DFT results

Within DFT-r2SCAN, CdPb3Cu2O6 (space group P4mm) (on the lattice of CdSn3Cu2O6) (remark: doubtful) is found to have a largest spin moment on one atom of 0.249 μB.
Within DFT-PBEsol, SrCuOS (space group #63) (remark: without LO-TO splitting) is found to have a highest zone-center phonon frequency of 535 cm-1.
rock-salt PbTe (space group Fm-3m) was studied in DFT-PBEsol (remark: without LO-TO splitting), where its highest zone-center phonon frequency equals 45 cm-1. As measured, it has a highest zone-centre phonon of 25.81 cm⁻¹ (rocksalt, single crystal, 100 K, inelastic neutron scattering).
Within PBE+D3(BJ), As (space group C2/m) (remark: doubtful) is found to have an energy relative to the Pm-3m structure of 2.97 meV/atom.
Within PET-OMat-S (machine-learned potential), 3C-SiC is found to have a bulk modulus of 210 GPa. Experiment gives it a bulk modulus of 220 GPa (β).
Within PW91, Ge5Si3 (space group P3m1) (-0.5% uniaxial strain along [11-20]) is found to have a volume of 22 Å³/atom.
Within DFT-PBE, GaAlO$_3$ (space group #160) is found to have a volume of 10 Å³/atom.
Within DFT-PBE, InGa$_2$Al$_3$P$_6$ (space group #6) (under biaxial strain of +0.5% in the (010) plane) is found to have a hole mass (harmonic mean over directions) of 0.316 m_e.
Within DFT-r2SCAN, double perovskite Ba2CoMoO6 (-1% biaxial strain in the (001) plane) is found to have a largest spin moment on one atom of 2.686 μB and a spin polarisation near the Fermi level of -100 %. Experimentally, unstrained Ba2CoMoO6 (Fm-3m) has an ordered moment of 2 μB (for Co, 4 K, neutron diffraction).
NaCl-type CdTe was studied in DFT (LDA), where its volume equals 26 Å³/atom. Experiment gives CdTe (F-43m) a volume of 34.01 Å³/atom (diffraction).
Within DFT-r2SCAN, HfSnS$_4$ (space group #164) (+1.6% uniaxial strain parallel to [11$\bar{2}$0]) is found to have a hole mass (harmonic mean over directions) of 0.909 m_e.
Within DFT-r2SCAN, Li$_2$TiWO$_6$ (space group #83) is found to have a calculated smallest direct gap of 2.231 eV.
Within DFT-PBEsol, BaMnPb2 (space group I4/mmm) (remark: not the ground state) is found to have a density of states within about 0.2 eV of the Fermi level of 0.804 states/eV per atom, a spin polarisation near the Fermi level of 1.50 % and a largest spin moment on one atom of 3.991 μB.
Within DFT-r2SCAN, LaBiAl$_2$O$_6$ (space group #155) is found to have a calculated smallest direct gap of 3.163 eV.
ordered ZnSiS$_{1.5}$Te$_{1.5}$ (space group #12) ([001], [010] shear strain component = +3%) was studied in DFT-PBE, where its density of states within about 0.2 eV of the Fermi level equals 0.287 states/eV per atom, its energy relative to the unstrained cell equals 1.071 meV/atom and its shear stress equals 0.491 GPa.
Within PET-OMat-S (machine-learned potential), Li4NCl (space group R-3m) is found to have an elastic constant C44 of 25.26 GPa.
Within PET-MAD-S 1.6 (machine-learned potential), Pt$_3$PdGeSi$_3$ (space group #6) (+1% (010) biaxial strain, out-of-plane dimension fixed) is found to have an energy relative to the unstrained cell of 3.258 meV/atom and a mean in-plane stress, positive in tension of 3.312 GPa.
Ti$_3$VCN$_3$ (space group #38) was studied in MACE-MPA-0 (machine-learned potential), where its bulk modulus equals 270 GPa.
Within DFT-PBE, YReRu2Si2 (space group Cmmm) (+2% uniaxial strain along [100]) is found to have a volume of 17 Å³/atom.
Within WC, CrTaN$_2$ (space group #123) (ISPIN = 1) is found to have a density of states within about 0.4 eV of the Fermi level of 1.017 states/eV per atom.
SiGe (space group P3m1) was studied in HSE06@PBE, where its calculated band gap equals 0.9 eV. Experimentally, Si0.5Ge0.5 (alloy, amorphous) has an optical gap of 1.43 eV (film, hydrogenated a-Si,Ge:H, about 50 at.% Ge, magnetron sputtered, Tauc plot).
Within rVV10, 2H-WSe2 (space group P63/mmc) (-3% biaxial strain in the (0001) plane) is found to have a volume of 20 Å³/atom. Experiment gives unstrained WSe2 (P63/mmc) a volume of 20.15 Å³/atom (diffraction).
Within DFT-PBE, GeSi$_2$N$_4$ (space group #6) (+1% uniaxial strain parallel to [100]) is found to have a lattice constant a of 7.864 Å, a lattice constant b of 2.981 Å, a lattice constant c of 7.809 Å, a density of 3.873 g/cm³, a mean distance to the nearest neighbour of 1.759 Å and a shortest distance from N to its first shell of neighbours of 1.732 Å.
Ti$_2$W$_2$RuCu$_3$ (space group #107) was studied in vdW-DF, where its calculated band gap equals 0.0 eV.
thortveitite-type Cu$_2$As$_2$O$_7$ was studied in DFT-PBEsol, where its density equals 4.716 g/cm³, its mean distance to the nearest neighbour equals 1.742 Å, its lattice constant a equals 7.239 Å, its lattice constant b equals 8.250 Å, its lattice constant c equals 4.931 Å and its β of the conventional cell equals 111.6 °. In the lab, Cu2As2O7 (monoclinic) shows a density of 4.67 g/cm³.
Within DFT-r2SCAN, 2H-Ag is found to have a density of states within about 0.2 eV of the Fermi level of 0.267 states/eV per atom, a shear modulus (Hill average) of 30.32 GPa, a Young's modulus (Hill average) of 82.91 GPa, an elastic constant C11 of 155.1 GPa, an elastic constant C12 of 93.33 GPa and an elastic constant C13 of 69.41 GPa. Experiment gives Ag (Fm-3m) a shear modulus of 30.3 GPa (293 K, isotropic aggregate). Experiment gives Ag (fcc, Fm-3m) a Young's modulus of 76 GPa.
Within HSE06@PBE, Na$_3$AgS$_2$ (space group #72) (under biaxial strain of +0.5% in the (001) plane) is found to have a calculated band gap of 3.3 eV.
rock salt ZnO was studied in GW (G0W0@PBE), where its calculated smallest direct gap equals 2.940 eV. Experiment gives ZnO (P63mc) a band gap of 3.4 eV.
Within DFT-PBE, KBiO2 (space group R-3m) (at 15 GPa) is found to have a volume of 15 Å³/atom. In experiments on KBiO2 (C2/c) at ambient pressure, the volume is 18.92 Å³/atom (diffraction).
Within DFT-PBE, Zr$_2$Ta$_3$C$_5$ (space group #166) (under biaxial strain of -3.6% in the (0001) plane) is found to have a density of states within about 0.2 eV of the Fermi level of 0.263 states/eV per atom.
CdI2-type SnSe$_2$ was studied in PET-OMat-S+D3(BJ) (machine-learned potential), where its elastic constant C44 equals 7.66 GPa and its Poisson's ratio (Hill average) equals 0.289.
orthorhombic MgCuO2 (space group #40) was studied in MACE-MPA-0 (machine-learned potential), where its volume equals 13 Å³/atom.